Calculated properties

tetragonal sodium lanthanum zirconium oxide NaLaZr2O6 (P4/mmm) / PBEsol (remark: doubtful) / harmonic average of the effective mass of holes over crystal directions 1.652 m0
trigonal Al3As2P (P3m1) / PBEsol / bulk modulus B 77 GPa
tetragonal barium molybdenum sulfide BaMoS4 (I41/a) / AM05 / harmonic average of the effective mass of holes over crystal directions 1.170 m0
trigonal strontium lanthanum hafnium oxide SrLa2Hf3O9 (P-3m1) / r2SCAN / electronic density of states near the Fermi level (within about 0.4 eV) 0.414 states/eV per atom
simple cubic Ge (Pm-3m) / PBEsol / V/N 19.0 Å³/atom [experiment: Ge (Fd-3m): volume = 22.64 Å³/atom (298 K, diffraction)]
calcite-type GaBO3 (R-3c), -1.5% uniaxial strain along [1-100] / LDA (remark: doubtful) / harmonic average of the effective mass of holes over crystal directions 1.348 m0
α-Cr2O3 / r²SCAN0 / calculated direct gap E_g,dir 6.078 eV / largest atomic spin magnetic moment 2.855 μ_B [experiment: ordered moment = 2.48 μB (for Cr, spherical neutron polarimetry); Cr2O3 (corundum, R-3c): smallest direct gap = 3.2 eV (film, 300 K, UV-Vis-IR absorption)]
wolframite-type ScTaO4 (P2/c) / r²SCANh / calculated direct gap E_g,dir 5.528 eV